| formula | space group | system | functional | remark | result | observed |
|---|---|---|---|---|---|---|
| yttrium tantalate (YTaO4) | Cmc21, #36 | -1.5% uniaxial deformation along [001] | PBEsol | - | theoretical electronic band gap 3.56 eV | unstrained YTaO4 (phase not stated): optical gap = 5.0 eV (luminescence excitation spectrum) |
| SrMnAl3 | Pm-3m, #221 | - | SevenNet-l3i5 (machine-learned potential) | - | average volume per atom 20.9 Å3/atom | - |
| La2CoAg | P2/m, #10 | - | PET-OMat-S (machine-learned potential) | without LO-TO splitting | highest Γ-point phonon frequency 133 1/cm | - |
| VTaMnGe | F-43m | - | SCAN | doubtful: a missing or small moment may come from starting with too little spin, or none | average volume per atom 13.7 Å3/atom | - |
| Nb4Pt3Rh | Pmmm, #47 | - | PBEsol | - | K0 254 GPa | - |
| Y2Si2Se7 | C2/m, #12 | - | MGGAC | - | CBM effective mass 0.37 m₀ | - |
| Fe2KSe2 | I4/mmm, #139 | - | HSE06 | - | total magnetic moment per atom 1.40 μB per atom | - |
| CaTe | Pm-3m | at 1.5 GPa | SCAN | - | average volume per atom 29.0 Å3/atom | CaTe (Fm-3m) at ambient pressure: volume = 31.93 Å³/atom (diffraction) |
| LiBGeS4 | I-4, #82 | - | vdW-DF-cx | - | CBM effective mass 0.98 m₀ | - |
| Mg3Hg5S8 | R3m, #160 | at 2 GPa | HSE06 | - | volume change -3.141 % | - |
| Co3Si | Pm-3m | no spin | MS1 | - | average volume per atom 10.1 Å3/atom | - |
| PtPdAuGa | P4mm, #99 | - | r²SCAN | - | volumetric mass density 15.36 g/cm³; average distance from each atom to its closest neighbor 2.664 angstrom; a 2.922 angstrom; unit cell dimension c 7.194 angstrom; average distance from the Au site to its 12 nearest neighbors 2.905 angstrom | - |